DFT results

Compound	Space group	System	measured	Theory	Remark	Result
boron nitride (BN)	No. 216	(110) face, film thickness 7.7 Å	BN (hexagonal (h-BN), P63/mmc): smallest direct gap = 6.45 eV (film, doped, 300 K, photocurrent excitation spectroscopy)	WC	-	theoretical minimum direct band gap 2.998 eV
ReTi	No. 65	(010) face, film thickness 13.7 Å	-	GGA-PBE	-	WF 4.77 eV
GaIn3Se2Te2	No. 156	neutral In_{Te} center (next to 3 In), 32 atoms per supercell, pure elements as reference	-	SevenNet-l3i5+D3(BJ) (machine-learned potential)	-	E_f 1.27 eV
SnSSe	P3m1	sheet, 3 layers	-	DFT-LDA	doubtful	EA 5.39 eV
SSeZn2	No. 160	(11-20) face, film thickness 5.8 Å	-	SevenNet-l3i5 (machine-learned potential)	-	surface energy per unit area 0.41 J/m²
MoSi3C4	P3m1	neutral Si vacancy (site 3 of 3), 32-atom cell, from the pure elements	-	GGA-PBE	doubtful: it includes the strain energy of another functional's geometry	E_f 5.36 eV
Bi2GeSe2Te2	No. 160	neutral Se_{Bi} center (site 1 of 2), 28 atoms per supercell, pure elements as reference	-	PET-OMat-S (machine-learned potential)	doubtful: it includes the strain energy of another functional's geometry	E_f 1.09 eV
Ge3Si2Sn	No. 156	neutral Ge_{Sn} center, periodic cell with 24 atoms	-	GGA-PBEsol	-	avg. 1NN radial relaxation around the defect (+ outward, − inward) -0.117 Å; maximum host-atom displacement Δr_max 0.140 Å
tantalum disulfide (TaS2)	No. 166	-	TaS2 (hexagonal): formation enthalpy = -354 kJ/mol (298 K)	SevenNet-0 (machine-learned potential)	doubtful: it includes the strain energy of another functional's geometry	formation enthalpy -1.02 eV atom⁻¹
rhombohedral silver bismuth selenide	No. 166	Sb_{Se} center, doped with 12.5% antimony	-	GGA-PBEsol	-	theoretical gap between the highest occupied and lowest unoccupied levels 0.000 eV
Au4Fe3Ni	No. 10	-	-	GGA-PBEsol	doubtful: it includes the strain energy of another functional's geometry	E_mix (ref. Fe3Ni5 and Fe3Au5, both P2/m) 20.18 meV/atom
Ge3Mg2O8	No. 12	-	-	MACE-MPA-0+D3(BJ) (machine-learned potential)	without LO-TO splitting	ω_max(Γ) 728 1/cm
arsenic triselenide (As2Se3)	No. 12	2D sheet, 2-layer stack	-	PBE+D3(BJ)	-	cleavage energy Ecl 0.51 J/m²
AlGaTe2	No. 156	2D sheet, 2-layer stack	-	PBE+D3	-	cleavage energy Ecl 0.26 J/m²
AlGa2P3	No. 44	-	-	DFT-LDA	-	theoretical minimum direct band gap 1.730 eV
rutile vanadium dioxide	No. 136	(100) face, film thickness 6.9 Å	VO2 (P21/c): work function = 4.81 eV	GGA-PBEsol	doubtful	WF 5.66 eV
AuInTe2	No. 160	-	-	r²SCAN	-	lattice parameter along the a axis 4.585 Å; c-axis length 22.42 Å
BiO2Rb	No. 15	(001) face, film thickness 10.1 Å	-	GGA-PBE	-	E_vac − E_VBM 4.34 eV
Al2CTe	No. 160	Cd_{Al} center (4-fold site), on 1 of 32 sublattice sites	-	DFT-LDA	doubtful: it includes the strain energy of another functional's geometry	substitutional energy 1.41 eV
Mo2S3Se	No. 156	-	Mo2S3Se (alloy, P63/mmc): optical gap = 1.79 eV (1 layer, photoluminescence)	PBE+D3(BJ)	-	theoretical largest energy gap near the Fermi level 0.703 eV; theoretical gap between the highest occupied and lowest unoccupied levels 0.703 eV
BiClO2Sr	No. 63	Se_{Cl} center, doped with 25% selenium	undoped BiClO2Sr (Cmcm): band gap = 3.5 eV (powder)	DFT-LDA	-	theoretical largest energy gap near the Fermi level 2.715 eV; theoretical gap between the highest occupied and lowest unoccupied levels 0.194 eV
L12 lanthanum tristannide	-	(111) face, film thickness 13.7 Å	-	revPBE	-	WF 3.55 eV
HfZrO4	P-4m2	neutral Zr vacancy, 24-atom cell	-	GGA-PBE	-	total magnetization of the cell 4 μ_B; largest atomic spin magnetic moment 0.776 μ_B
CeP2Rh2	No. 129	-	-	WC	-	theoretical band-gap energy 0.00 eV
rock-salt zirconium monophosphide	-	neutral V_{P} center, periodic cell with 32 atoms	-	DFT-LDA	-	density of states within about 0.4 eV of the Fermi energy 0.485 states/eV per atom
CeAlSi	I41md	-	-	GGA-PBEsol	-	cell volume per atom 20.8 A^3/atom
B2S2Te	I41md	As substituting for S, 1 in 12	-	GGA-PBE	-	lattice parameter along the a axis 6.263 Å; c-axis length 8.821 Å; average distance from the dopant site to its 3 nearest neighbors 2.114 Å; change in average atomic volume 1.326 %
TiPt	-	(100) film, about 9 Å thick, with Au for the outermost Pt	-	r²SCAN	-	WF 4.60 eV
indium arsenide (InAs)	-	thin (110)-oriented layer, ~13 Å thick, outermost As replaced by Sb	-	r²SCAN	-	E_vac − E_VBM 4.68 eV
hexagonal-diamond Ge	P63/mmc	(10-11) surface, 7.7 Å film, hydrogen-capped	-	DFT-LDA	-	EA 3.73 eV
Al3Ru2	No. 139	Ga_{Al} center (next to 9 Al and 5 Ru), doped with 6.67% gallium	-	PW91	-	density of states within about 0.4 eV of the Fermi energy 0.331 states/eV per atom
1T-platinum ditelluride	-	-	volume = 24.43 Å³/atom (diffraction)	r²SCAN+D3(BJ)	-	cell volume per atom 24.8 A^3/atom